Calculated properties

* Ba1 Bi5 Sb1 Sr1 (space group No. 123): PBE (remark: doubtful) electronic DOS in a window of about ±0.4 eV centered on the Fermi energy 0.569 states/eV per atom
* I1 Mn1 Sb1 Se2 (space group No. 12): mBJ highest spin moment of any atom 4.297 μ_B
* WMoSe4 (space group C2/m), sheet, 2 layers: rev-vdW-DF2 hole effective mass (harmonic mean over directions) 1.455 mₑ
* ordered In0.25Ga0.375Al0.375N (space group No. 6): PBEsol a-axis length 7.700 angstrom, unit-cell edge length b 3.231 angstrom, c-axis lattice parameter 7.725 angstrom, volumetric mass density 5.469 g/cc, nearest-neighbor distance averaged over all atoms 1.937 angstrom, β (conventional cell) 93.32 °
* HgO (mercury oxide) (space group No. 154), V_O^× defect, 24-atom supercell at -0.75% equibiaxial strain parallel to (0001), Hg-rich growth conditions: PBE+D3(BJ) ΔEf 0.48 eV
* Ga1 La1 Te3 (space group No. 156): PBE+D3(BJ) a-axis length 4.412 angstrom, c-axis lattice parameter 10.23 angstrom
* ordered TiSi0.5Ge0.5 (space group No. 12), (1 0 0) facet, slab thickness = 4.4 Å: WC (remark: doubtful: it includes the strain energy of another functional's geometry) surface energy γ 1.10 J/m²
* ordered Hf0.5Zr0.5SiO4 (space group No. 115), N_O defect (site 1 of 4), 12.5% N doping: HSE06 calculated widest gap in the density of states around EF 2.152 eV, calculated energy of the lowest unoccupied state relative to the highest occupied state 2.152 eV, net spin magnetic moment per cell 1 μ_B, highest spin moment of any atom 0.578 μ_B
* ordered CdS0.5Se0.5 (space group No. 8): PBE frequency of the highest optical mode at Γ in the computed cell 257.5 cm^-1
* Co1 Rh1 (space group No. 12), (1 0 0) facet, slab thickness = 16.6 Å: PBEsol electronic DOS in a window of about ±0.2 eV centered on the Fermi energy 1.382 states/eV per atom, spin polarization near EF -2.63 %, highest spin moment of any atom 1.884 μ_B
* beta-indium(II) selenide (space group No. 194): r²SCANh+D4 calculated Eg 1.30 eV; vs measured: band gap = 1.34 eV (as the energy of the lowest free exciton, at 17 K, by optical absorption, on a single crystal)
* CoAl4 (space group I4/m): PET-OMat-S (machine-learned potential) E_f -0.17 eV per atom; vs measured: CoAl4 (phase not stated): formation enthalpy = -38.5 kcal/mol (298 K)
* Bi (elemental bismuth), (11-20) slab, thickness of about 9 Å, with substitution of the outermost Bi by In: PBEsol electronic DOS in a window of about ±0.2 eV centered on the Fermi energy 0.695 states/eV per atom
* S6 Ta1 W2, two-dimensional (2D) nanosheet: PBE+SOC electronic DOS in a window of about ±0.4 eV centered on the Fermi energy 0.338 states/eV per atom
* Cr1 F6 V1 (space group No. 148): PBEsol cell volume per atom 11.9 Å3/atom
* ordered In0.25Al0.75N (space group No. 8), (0 1 0) facet, slab thickness = 4.8 Å: HSE06@PBE ionization energy 6.10 eV